Simulation summary

We ran r²SCAN on Ti2Ni (space group #140) and found that its V/N is 14.7 Å^3/atom. In the lab, Ti2Ni (Fd-3m) shows a volume of 15.11 Å³/atom (diffraction).
We ran PBEsol on MgYCu2 (space group #225) and found that its V/N is 17.6 Å^3/atom.
We ran HSE06 on Tl4NiPtBr8 (space group #139) and found that its V/N is 35.9 Å^3/atom.
We ran PBEsol on Pb4Sn2S2Te3Se (space group #38) and found that its V/N is 29.8 Å^3/atom.